DFT results

With GGA-PBE, we obtain for the point defect Si_{N}⁰ in willemite-II Si₃N₄ in I4̄3d (28-atom cell, N-rich growth conditions) a formation energy of 9.8 eV.

With rSCAN, we obtain for the point defect Nᵢ⁰ in zinc-blende YN (32-atom cell, Y-rich growth conditions) (remark: doubtful: it includes the strain energy of another functional's geometry) a formation energy of 5.2 eV.

Calculations on the point defect Si_{Ge}⁰ in Ge1 N4 Si1 Zn2 in Pc (32-atom cell, chemical potentials of the pure elements) with GGA-PBE (remark: doubtful: it includes the strain energy of another functional's geometry) yield a formation energy of -2.5 eV.

Calculations on a (101̄0) slab of moncheite (PtTe₂) (film thickness 10.5 Å) with WC yield a density of states within about 0.2 eV of the Fermi level of 0.446 states/eV per atom.

With GGA-PBEsol, we obtain for a (100) slab of Cu1 P1 Si1 Zr1 in P4/nmm (film thickness 5.3 Å) a density of states within about 0.2 eV of the Fermi level of 0.700 states/eV per atom.

With r²SCAN, we obtain for the point defect V_{Al}⁰ (site 3 of 4) in kyanite (Al₂SiO₅) in P1̄ (32-atom host supercell) a mean outward shift of the defect site's first shell of neighbours of 0.168 Å and a largest shift of a host atom of 0.223 Å.

With AM05, we obtain for the point defect La_{Zr} (site 1 of 2) in O8 Si1 Ti1 Zr2 in I4̄m2 (sublattice concentration 1/6) (remark: doubtful: the moment doesn't fit the electron count, so bands are partly filled on this k-mesh) a theoretical widest gap near the Fermi level of 3.363 eV and a theoretical gap between filled and empty levels of 0.000 eV.

With HSEsol, we obtain for a free-standing 2D crystal of Sb2 Se1 Te2 in R3m (2L) a theoretical smallest direct gap of 0.569 eV. In experiments on bulk Sb2 Se1 Te2 (alloy, R-3m), the band gap is 0.42 eV (98 K, FTIR).

Calculations on a (010) slab of ordered Zr₀.₅Ti₀.₅Si₂ in Amm2 (film thickness 3.6 Å) with GGA-PBEsol yield a surface energy of 2.2 J/m2.

Calculations on the point defect V_{Pb}⁰ (site 4 of 5) in lead hafnium titanium oxide (Pb₅HfTi₄O₁₅) in Cm (25-atom host supercell) with r2SCAN+rVV10 (remark: doubtful: the moment doesn't fit the electron count, so bands are partly filled on this k-mesh) yield a net spin moment of the cell of 0.591 μB and a largest spin moment on one atom of 0.121 μB.

Calculations on PbZnS2 in Cm with GGA-PBE yield a theoretical smallest direct gap of 1.562 eV.

Calculations on the point defect As_{S} in S1 Se2 Y2 in P6̄m2 (-1% biaxial strain in the (0001) plane (indexed on the ordered cell), 1 in 7) with GGA-PBEsol (remark: doubtful) yield a net spin moment of the cell of 0.331 μB and a largest spin moment on one atom of 0.101 μB.

Calculations on a (112̄0) slab of lanthanum yttrium oxide (LaYO₃) in P3m1 (film thickness 3.8 Å) with HSE06@PBE yield a theoretical smallest direct gap of 4.576 eV.

With GGA-PBE, we obtain for the (11-20) surface of Cd2SSe in P3m1 (8.6 Å film) a surface energy of 0.3 J/m2.

Calculations on the point defect Se_{Hg}⁰ in ordered Cd₀.₅Hg₀.₅Se in R3m (28-atom cell, chemical potentials of the pure elements) with r2SCAN+rVV10 (remark: doubtful: it includes the strain energy of another functional's geometry) yield a formation energy of 1.8 eV.

Calculations on the point defect N_{O} (next to 3 Al) in zinc tin aluminum oxide (ZnSnAl₄O₈) in C2/m (x_N = 12.5%) with GGA-PBE yield a theoretical widest gap near the Fermi level of 1.793 eV and a theoretical gap between filled and empty levels of 0.000 eV.

With RPBE, we obtain for a (311) slab of fcc La (film thickness 10.8 Å) a density of states within about 0.2 eV of the Fermi level of 1.569 states/eV per atom.

Calculations on copper magnesium gallium sulfide (CuMg₂GaS₄) in I4̄2m with GGA-PBE yield a formation energy of -1.0 eV/atom.

Calculations on vanadium aluminum bismuth antimonide (V₃Al₃Bi₂Sb) in C2 with GGA-PBE yield a density of 7.828 g/cm³, a mean distance to the nearest neighbour of 2.783 Å, a lattice constant a of 5.122 Å, a lattice constant b of 8.925 Å, a lattice constant c of 7.179 Å and a β of the conventional cell of 90.20 °.

With SevenNet-l3i5 (machine-learned potential), we obtain for Br6 K1 P3 Rb2 Ti3 in P6̄2m a volume of 30 Å³/atom.

Calculations on a free-standing 2D crystal of ordered GaTe₀.₅Se₀.₅ in P3m1 (2L) with HSE06@PBE yield a theoretical band gap of 1.6 eV. Measurements on GaTe0.5Se0.5 (alloy, monoclinic, C2/m) find a band gap of 1.8 eV (nanostructure, photoluminescence).

With DFT-LDA, we obtain for a (110) thin film of gallium arsenide (GaAs) (approximately 10 Å thick, with Sb on the outermost As sites) an electron affinity of 4.4 eV.

With DFT-LDA, we obtain for a (101̄0) slab of wurtzite GaN in P6₃mc (film thickness 11.0 Å) (remark: doubtful: it includes the strain energy of another functional's geometry) a surface energy of 2.0 J/m2.

Calculations on a (110) slab of ordered PbS₀.₅Se₀.₅ in P4/mmm (film thickness 6.0 Å) with GGA-PBEsol yield an electron affinity of 3.0 eV.